Cu$_4$RbFr$_3$ (space group Pmmm) (biaxially strained by +0.5% in the (001) plane) was studied in GGA-PBEsol, where its cell volume per atom equals 36.2 Å3/atom. gallium vanadate (space group Cmmm) was studied in PET-OMat-S (machine-learned potential), where its cell volume per atom equals 10.3 Å3/atom. Na$_2$SiAsP (space group Ima2) was studied in HSE06, where its cell volume per atom equals 23.0 Å3/atom. C12H14N4O2 (space group P21/c) was studied in HSE06+D3, where its cell volume per atom equals 8.8 Å3/atom. As measured, it has a volume of 9.33 Å³/atom (288 K, diffraction). Sr2PdPt5Al4 (space group Cmmm) was studied in PET-OMat-S (machine-learned potential), where its cell volume per atom equals 18.6 Å3/atom. Within BEEF-vdW, Sc2MnNi2 (space group Immm) (remark: not the ground state) is found to have a cell volume per atom of 16.3 Å3/atom. Within GGA-PBEsol, AlW$_2$C (space group P6$_3$/mmc) is found to have a cell volume per atom of 13.1 Å3/atom. Ru$_4$K$_2$As$_3$P (space group Amm2) was studied in GGA-PBEsol, where its cell volume per atom equals 20.4 Å3/atom. Within GGA-PBEsol, Zn$_3$CdS$_3$Se (space group Pmm2) is found to have a cell volume per atom of 21.2 Å3/atom. Within GGA-PBEsol, Ni$_2$LaMgP$_2$ (space group P$\bar{3}$m1) is found to have a cell volume per atom of 15.6 Å3/atom. VSi (space group P2$_1$3) was studied in MS2, where its cell volume per atom equals 13.1 Å3/atom. Within CHGNet 0.3.0 (machine-learned potential), SnAlPt$_2$Ca (space group P4/nmm) ([110] axis strained uniaxially by +1%) is found to have a cell volume per atom of 20.7 Å3/atom. Within vdW-DF2, NbAs$_6$O$_{12}$ (space group R$\bar{3}$) is found to have a cell volume per atom of 15.6 Å3/atom. Within optB88-vdW, InB$_3$N$_4$ (space group Amm2) is found to have a cell volume per atom of 9.9 Å3/atom. InAl$_3$Ru$_2$Ag (space group Amm2) (biaxially strained by +1.2% in the (001) plane) was studied in GGA-PBEsol, where its cell volume per atom equals 15.5 Å3/atom. Within GGA-PBEsol, HgNi$_4$Hf (space group F$\bar{4}$3m) is found to have a cell volume per atom of 13.0 Å3/atom. Bi$_3$NiCo$_2$La$_9$ (space group P$\bar{3}$m1) ([1$\bar{1}$00] axis strained uniaxially by -2.4%) was studied in PET-MAD-S 1.6 (machine-learned potential), where its cell volume per atom equals 30.0 Å3/atom. Within MEAM (force field), Ni$_5$Fe$_3$ (space group R$\bar{3}$m) (biaxially strained by +1.6% in the (0001) plane) is found to have a cell volume per atom of 11.6 Å3/atom. Within MACE-MPA-0 (machine-learned potential), Zn$_3$Hg$_3$S$_2$Se$_4$ (space group Cm) is found to have a cell volume per atom of 25.9 Å3/atom. C$_{26}$H$_{12}$Br$_4$FeO$_2$S$_{12}$ (space group C2/c) (biaxially strained by +1% in the (001) plane) was studied in rVV10, where its cell volume per atom equals 15.0 Å3/atom. Experimentally, unstrained C26H12Br4FeO2S12 (C2/c) has a volume of 15.47 Å³/atom (296 K, diffraction). Within r²SCAN, Mg$_2$HgS$_2$Te (space group P3m1) is found to have a cell volume per atom of 26.9 Å3/atom. ZnHg$_4$SeTe$_4$ (space group R3m) ([0001] axis strained uniaxially by +0.5%) was studied in GAM, where its cell volume per atom equals 36.6 Å3/atom. Within GFN1-xTB (tight binding), In$_6$NP$_4$As (space group P3m1) is found to have a cell volume per atom of 25.2 Å3/atom. Within HSE06, Sr4ZnCdSi4O2S12 (space group P-4) (+1% uniaxial strain along [100]) is found to have a cell volume per atom of 23.2 Å3/atom.